rock-salt TaC in Fm-3m was studied in SCAN, where its electronic density of states near the Fermi level (within about 0.2 eV) equals 0.298 states/eV per atom, its average band velocity magnitude at E$_{F}$ equals 10.01 10⁵ m/s, its direction-averaged Drude plasma frequency equals 8.521 eV and its orientation-averaged ρλ product equals 6.892 10⁻¹⁶ Ω m². In experiments on it, the plasma energy is 7.9 eV (fit to optical phase data).
Within r²SCAN, K$_{2}$MgTe$_{2}$ in Ibam is found to have a static dielectric constant ε$_{0}$ of 8.
Within GGA-PBEsol, VRuRhPt in Pmmm is found to have a formation energy from the elements of -0.4 eV per atom.
Within HSE, rock salt GaTe in Fm-3m (shear strain of +4.5% between the [001] and [110] directions) (remark: without LO-TO splitting) is found to have a top zone-centre optical mode of 81 cm-1. Experiment gives unstrained GaTe (C2/m) a highest zone-centre phonon of 284 cm⁻¹ (Raman scattering).
Within PET-OMAD-S (machine-learned potential), BaCa in Pm-3m is found to have a C$_{11}$ of 11.97 GPa, a C$_{12}$ of 12.86 GPa and a C$_{44}$ of 8.04 GPa.
SnHg$_{3}$ZnTe$_{5}$ in R3m was studied in r²SCAN, where its computed bandgap equals 0.3 eV.
Within evGW@r2SCAN, Cd$_{2}$P$_{2}$O$_{7}$ in C2/m is found to have a computed bandgap of 6.4 eV.
Pb$_{6}$HgTe$_{7}$ in I4/mmm was studied in LDA (remark: doubtful: the gap is so narrow that the bands may be crossed or inverted), where its computed bandgap equals 0.0 eV.
Within MACE-MPA-0 (machine-learned potential), WSiC2 in Pmn21 is found to have an incompressibility of 182 GPa.
ordered GaP$_{0.8}$Sb$_{0.2}$ in Cm (lattice parameters set to Ga$_{5}$As$_{4}$Sb values) was studied in HSE, where its computed min. direct gap equals 0.964 eV.
ordered AgAl$_{0.5}$Ga$_{0.5}$S$_{1.5}$Te$_{0.5}$ in P1 was studied in EV93, where its effective mass of electrons equals 0.21 m₀.
Within DD-RSH-CAM, chalcopyrite CuGaSe$_{2}$ (uniaxial strain ε = -1.6% along [100]) is found to have a computed min. direct gap of 1.797 eV. Measurements on unstrained CuGaSe2 (chalcopyrite, I-42d) find a band gap of 1.65 eV (direct).